DFT results

crystal, symmetry, system, measured, theory, result
YScInN3, I4mm, -, -, PET-MAD-S 1.6 (machine-learned potential), shear modulus (Hill average) 112.0 GPa; Young's modulus (Hill average) 277.2 GPa; elastic constant C11 343.9 GPa; elastic constant C12 72.69 GPa; elastic constant C13 119.4 GPa; elastic constant C33 272.5 GPa
MgO, Fm-3m, +4.5% shear strain between [001] and [110], -, r²SCAN, electron effective mass 0.37 electron masses
CaZn2P2, P-3m1, -, -, LDA, electron effective mass 0.32 electron masses
L11 NiCu, -, -, -, WC, density of states within about 0.2 eV of the Fermi level 0.869 states/eV per atom; mean Fermi velocity 3.443 10⁵ m/s
ordered GaSb0.75P0.25, P-43m, -, -, GGA-PBEsol, volume 26.2 Å³ per atom
A15 Nb3Si, Pm-3n, -, -, GGA-PBEsol, formation energy -0.42 eV per atom
xenotime YPO4, I41/amd, -, volume = 11.87 Å³/atom (diffraction), GGA-PBEsol, volume 11.9 Å³ per atom
SrSi2, P6/mmm, -, -, RPBE, density of states within about 0.2 eV of the Fermi level 0.613 states/eV per atom; mean Fermi velocity 6.299 10⁵ m/s